Calculations on a Zr-for-Hf substitution in Hf2NbMo3 in R-3m (1 in every 8 substituted) with DFT-PBEsol yield a density of states within about 0.4 eV of the Fermi energy of 0.712 states/eV per atom.
Calculations on a Ba-for-La substitution (next to 2 As, 1 Sb and 3 Te) in La6Sb2AsTe3 in P-1 (1 in every 18 substituted) with DFT-r2SCAN yield a unit-cell edge length a of 4.581 Å, a unit-cell parameter b of 9.217 Å, a lattice parameter c of 10.29 Å, an average nearest-neighbor distance at the 6-coordinate dopant site of 3.364 Å and a relative variation of the volume per atom of 1.223 %.
Calculations on a thin (10-10)-oriented layer of Ca2Cu3 (approx. thickness 11 Å, Li instead of the outermost Ca) with DFT-r2SCAN yield a work function Φ of 3.53 eV.
Calculations on a neutral missing Se atom (site 3 of 6) in ZrTiSe3Te in Pm (24-atom host supercell) with r2SCAN+D3(BJ) yield a density of states within about 0.4 eV of the Fermi energy of 0.519 states/eV per atom.
Calculations on Hg substituting for Zn (site 1 of 4) in Cd2Zn4S3Se3 in Pm (1 in 8) with vdW-DF2 (remark: doubtful: it includes the strain energy of another functional's geometry) yield a substitutional energy of 1.78 eV.
Calculations on a Si-for-Ge substitution in FeGaGe in Fddd (1 in every 12 substituted) with DFT-PBEsol yield a density of states within about 0.4 eV of the Fermi energy of 0.502 states/eV per atom, a spin polarization near EF of -22.29 %, a total magnetic moment per cell of 12.01 μB and a highest spin moment of any atom of 1.154 μB.
With r2SCANh, we obtain for ZrS2 in Fd-3m a computed electronic band gap of 1.30 eV. In experiments on ZrS2 (1T octahedral layered, P-3m1), the band gap is 1.68 eV.
Calculations on a Zn-for-In substitution (next to 12 Cu, 1 In and 3 Mg) in MgCu8In3 in Cm (1 in every 9 substituted) with DFT-r2SCAN yield a density of states within about 0.4 eV of the Fermi energy of 0.353 states/eV per atom.